{"compound": "SrPb4Se4S", "space_group": "Immm, No. 71", "system": "-1% (100) biaxial strain", "method": "DFT (r2SCAN)", "energy relative to the unstrained cell [meV/atom]": 1.888, "mean in-plane stress, positive in tension [GPa]": -1.008}
{"compound": "Cs2TlGaCl6", "space_group": "P4/mmm, No. 123", "system": "at the lattice parameters of Cs2TlInCl6", "method": "DFT (r2SCAN)", "mean distance to the nearest neighbour [Å]": 2.834, "mean distance from the Ga site to its 6 nearest neighbours [Å]": 2.598}
{"compound": "C28H10F8Se4", "space_group": "P21/c", "method": "r2SCAN+D3(BJ)", "volume [Å³ per atom]": 11.7}
{"compound": "CsAlS2", "space_group": "C2/c", "method": "evGW0@r2SCAN", "theoretical band gap [eV]": 5.63}
{"compound": "CdZn6Se7", "space_group": "R3m", "method": "Stillinger-Weber (force field)", "elastic constant C44 [GPa]": 24.43, "Poisson's ratio (Hill average)": 0.303, "longitudinal speed of sound in a polycrystal [km/s]": 4.332, "transverse speed of sound in a polycrystal [km/s]": 2.305, "elastic Debye temperature [K]": 267.9}
{"compound": "ZrS2", "system": "free-standing 2D crystal", "method": "rSCAN", "electron affinity [eV]": 5.29}
{"compound": "Ag3LaGa2O6", "space_group": "C2/m, No. 12", "system": "+1% strain applied along the [100] axis", "method": "r2SCANh+SOC", "theoretical band gap [eV]": 2.11}
{"compound": "NbPtIn", "space_group": "P-62m", "method": "MACE-MPA-0 (machine-learned potential)", "formation energy [eV per atom]": -0.32}
{"compound": "Ti2NbMn3", "space_group": "P4/mmm, No. 123", "method": "DFT (LDA)", "density of states within about 0.2 eV of the Fermi level [states/eV per atom]": 0.837}
{"compound": "LiAl2NbO6", "space_group": "R3, No. 146", "method": "hybrid DFT (HSE06)", "volume [Å³ per atom]": 9.4}
{"compound": "SrCu2O2", "space_group": "I41/amd", "method": "DFT (r2SCAN)", "lattice constant a [Å]": 5.458, "lattice constant c [Å]": 9.843, "density [g/cm³]": 5.589, "mean distance to the nearest neighbour [Å]": 1.964, "measured": "a = 5.469, c = 9.826 Å (powder), density = 5.51 g/cm³ (single crystal, direct density measurement)"}
{"compound": "ZrTiPt2Si2", "space_group": "R3m, No. 160", "method": "OFR2", "formation energy [eV per atom]": -1.03}
{"compound": "Rh2CoGe", "space_group": "I4/mmm", "method": "DFT (LDA)", "elastic constant C12 [GPa]": 189.8, "elastic constant C13 [GPa]": 223.7, "elastic constant C33 [GPa]": 341.5, "elastic constant C44 [GPa]": 128.1, "largest spin moment on one atom [μB]": 1.460, "magnetocrystalline anisotropy (positive for an easy axis) [meV/atom]": -0.163}
{"compound": "CdMg2ZnTe4", "space_group": "Pmm2, No. 25", "method": "hybrid DFT (HSE06)", "theoretical band gap [eV]": 2.36}
{"compound": "Nb2SbO7F", "space_group": "Cmmm, No. 65", "system": "-3% (001) biaxial strain", "method": "DFT-PBEsol", "hole mass (harmonic mean over directions) [m_e]": 2.093, "energy relative to the unstrained cell [meV/atom]": 44.50, "mean in-plane stress, positive in tension [GPa]": -20.94}
{"compound": "TiRhCoZn", "space_group": "F-43m, No. 216", "method": "DFT (LDA)", "density of states within about 0.2 eV of the Fermi level [states/eV per atom]": 0.210, "mean Fermi velocity [10⁵ m/s]": 3.678}
{"compound": "ZrIrSi", "space_group": "P21/m", "method": "TM", "remark": "doubtful: it includes the strain energy of another functional's geometry", "formation energy [eV per atom]": -1.17}
{"compound": "W18O49", "space_group": "P2/m", "system": "+0.75% biaxial strain in the (001) plane", "method": "DFT-PBEsol", "density of states within about 0.4 eV of the Fermi level [states/eV per atom]": 0.190, "energy relative to the unstrained cell [meV/atom]": 2.245, "mean in-plane stress, positive in tension [GPa]": 3.596}
{"compound": "TaNbNiAl5", "space_group": "Pmm2, No. 25", "method": "optPBE-vdW", "volume [Å³ per atom]": 15.6}
{"compound": "WTeO6", "space_group": "Cmmm, No. 65", "method": "PBE0@PBE", "theoretical smallest direct gap [eV]": 3.571}
{"compound": "BaF2", "space_group": "P4/nmm, No. 129", "system": "-1% strain applied along the [110] axis", "method": "DFT (r2SCAN)", "theoretical band gap [eV]": 7.02, "measured": "unstrained BaF2 (fluorite, Fm-3m): band gap = 10.59 eV (low temperature)"}
{"compound": "Zr4N2SbS", "space_group": "P-6m2, No. 187", "method": "hybrid DFT (HSE06)", "density of states within about 0.2 eV of the Fermi level [states/eV per atom]": 0.269}
{"compound": "PtCo2", "space_group": "Fd-3m", "system": "spins tetrahedral", "method": "DFT-PBEsol", "remark": "doubtful", "energy relative to the parallel start [meV per Co atom]": 230.3}
{"compound": "Ti2WMoS8", "space_group": "Imm2, No. 44", "method": "OFR2", "remark": "doubtful: it includes the strain energy of another functional's geometry", "formation energy [eV per atom]": -1.13}
{"compound": "VCrGaC", "space_group": "P-3m1", "method": "DFT-PBEsol", "lowest optical phonon at the zone centre (negative if imaginary) [cm⁻¹]": 100.7}
{"compound": "Fe2Co", "space_group": "P-3m1, No. 164", "method": "PBEsol+DMFT", "largest lasting moment of a d shell in the paramagnet [μB]": 1.913, "largest instantaneous moment of a d shell [μB]": 2.413}
{"compound": "KTlCdSnSe4", "space_group": "I222, No. 23", "method": "sX-LDA", "theoretical smallest direct gap [eV]": 2.422}
{"compound": "CsRbCd2SbAs", "space_group": "P1", "method": "DFT (r2SCAN)", "volume [Å³ per atom]": 33.5}
{"compound": "Fe2In3", "space_group": "P-3m1, No. 164", "system": "+2% (0001) biaxial strain", "method": "DFT (r2SCAN)", "density of states within about 0.2 eV of the Fermi level [states/eV per atom]": 0.345, "spin polarisation near the Fermi level [%]": -34.31, "largest spin moment on one atom [μB]": 2.779, "energy relative to the unstrained cell [meV/atom]": 8.457, "mean in-plane stress, positive in tension [GPa]": 3.334}
{"compound": "PtCoNi2Si8", "space_group": "R-3m, No. 166", "system": "external pressure of 6 GPa", "method": "DFT (r2SCAN)", "lattice constant a [Å]": 3.800, "lattice constant c [Å]": 37.83, "density [g/cm³]": 6.279, "mean distance to the nearest neighbour [Å]": 2.280, "mean distance from the Pt site to its 8 nearest neighbours [Å]": 2.436}
{"compound": "CsK2TlCl4", "space_group": "P2/m, No. 10", "method": "PET-OMat-S (machine-learned potential)", "volume [Å³ per atom]": 35.9}
{"compound": "CoPt2Ni5", "space_group": "I4/mmm", "method": "EAM (force field)", "lowest optical phonon at the zone centre (negative if imaginary) [cm⁻¹]": 95.14}